## AlSbSe2Te in P3m1
DFT-LDA results
mean density of states in a window of roughly ±0.2 eV centred on EF: 0.049 states/eV per atom

## Ga2InPt2Sc in P-3m1, No. 164
revTPSS results
mean density of states in a window of roughly ±0.2 eV centred on EF: 0.448 states/eV per atom

## MnRhZn6 in Fm-3m
WC results
mean density of states in a window of roughly ±0.2 eV centred on EF: 0.487 states/eV per atom
DOS spin polarization near EF: -5.24 %
maximum site-projected spin moment: 2.606 Bohr magnetons

## Au4Ni in I4/mmm
r2SCAN meta-GGA results
mean density of states in a window of roughly ±0.2 eV centred on EF: 0.474 states/eV per atom

## Pt3V in Pmmn, No. 59
DFT (PBEsol) results
mean density of states in a window of roughly ±0.2 eV centred on EF: 0.888 states/eV per atom

## CoIn4Ni2 in R-3m, No. 166
DFT (PBEsol) results
mean density of states in a window of roughly ±0.2 eV centred on EF: 0.713 states/eV per atom
DOS spin polarization near EF: -16.49 %
maximum site-projected spin moment: 1.028 Bohr magnetons

## Al2Ti2W in C2/m, No. 12
HSE06 hybrid DFT results
mean density of states in a window of roughly ±0.2 eV centred on EF: 0.463 states/eV per atom

## Cr5Ir in P4/mmm, No. 123, +1.5% biaxial strain in the (001) plane
AM05 results
mean density of states in a window of roughly ±0.2 eV centred on EF: 1.042 states/eV per atom

## AuBa4Pt2Zn in P-6m2, No. 187, +0.8% biaxial strain in the (11-20) plane
DFT (PBEsol) results
mean density of states in a window of roughly ±0.2 eV centred on EF: 0.741 states/eV per atom

## NiPtAl2 in P4/mmm
DFT-LDA results
mean density of states in a window of roughly ±0.2 eV centred on EF: 0.403 states/eV per atom
average electron speed at the Fermi level: 6.763 10⁵ m/s

## Co5Cu2V in I4/mmm, No. 139
rMS-RPBEl results
remark: doubtful
mean density of states in a window of roughly ±0.2 eV centred on EF: 0.751 states/eV per atom
DOS spin polarization near EF: -43.36 %
maximum site-projected spin moment: 1.534 Bohr magnetons

## Al2HfN4V in R3m, No. 160, on the lattice of Cr2HfVN4
r2SCAN meta-GGA results
mean density of states in a window of roughly ±0.2 eV centred on EF: 0.228 states/eV per atom

## AuNi in Pm-3m, No. 221, on the lattice of PdAu
DFT (PBEsol) results
mean density of states in a window of roughly ±0.2 eV centred on EF: 1.515 states/eV per atom
average electron speed at the Fermi level: 2.094 10⁵ m/s
DOS spin polarization near EF: -66.08 %
maximum site-projected spin moment: 0.352 Bohr magnetons

## C3Nb2Ta in Immm, No. 71, at 3 GPa
DFT (PBEsol) results
mean density of states in a window of roughly ±0.2 eV centred on EF: 0.326 states/eV per atom

## AlMg2 in Cmcm, No. 63
revTPSS results
remark: doubtful
mean density of states in a window of roughly ±0.2 eV centred on EF: 0.464 states/eV per atom

## CrPTi in P-62m, No. 189, +2.4% biaxial strain in the (0001) plane
optB88-vdW results
mean density of states in a window of roughly ±0.2 eV centred on EF: 0.533 states/eV per atom

## BiNb5 in Cmmm, No. 65
DFT-LDA results
mean density of states in a window of roughly ±0.2 eV centred on EF: 0.869 states/eV per atom

## VMn2Ge in P4/mmm
TM results
mean density of states in a window of roughly ±0.2 eV centred on EF: 0.516 states/eV per atom
average electron speed at the Fermi level: 2.601 10⁵ m/s
DOS spin polarization near EF: -90.01 %
maximum site-projected spin moment: 0.740 Bohr magnetons

## Al6TiW in C2/m, No. 12, -0.5% uniaxial strain along [100]
WC results
mean density of states in a window of roughly ±0.2 eV centred on EF: 0.237 states/eV per atom

## SSe3SnTi, nanosheet
DFT (PBEsol) results
mean density of states in a window of roughly ±0.2 eV centred on EF: 0.207 states/eV per atom

## MnNi3 in Pmmn, No. 59
DFT (PBEsol) results
remark: doubtful
mean density of states in a window of roughly ±0.2 eV centred on EF: 1.657 states/eV per atom
DOS spin polarization near EF: 8.59 %
maximum site-projected spin moment: 2.899 Bohr magnetons
experiment: MnNi3 (alloy, Pm-3m): ordered moment = 3.2 μB (for Mn, Neutron diffraction)

## Mo3Ti5 in P4/mmm, No. 123, -1.5% uniaxial strain along [001]
HSE06 hybrid DFT results
mean density of states in a window of roughly ±0.2 eV centred on EF: 0.924 states/eV per atom

## Mn2P2Sc in I4/mmm, No. 139
r2SCAN meta-GGA results
remark: doubtful: it relaxed to a cell whose proportions differ from the given one's by over 8%
mean density of states in a window of roughly ±0.2 eV centred on EF: 0.387 states/eV per atom
DOS spin polarization near EF: 11.32 %
maximum site-projected spin moment: 2.392 Bohr magnetons

## CrRuGa in P3m1
r2SCAN meta-GGA results
mean density of states in a window of roughly ±0.2 eV centred on EF: 0.548 states/eV per atom
DOS spin polarization near EF: -2.77 %
GH: 91.81 GPa
Hill-averaged Young's modulus: 235.3 GPa
second-order elastic constant C11: 323.8 GPa
second-order elastic constant C12: 119.5 GPa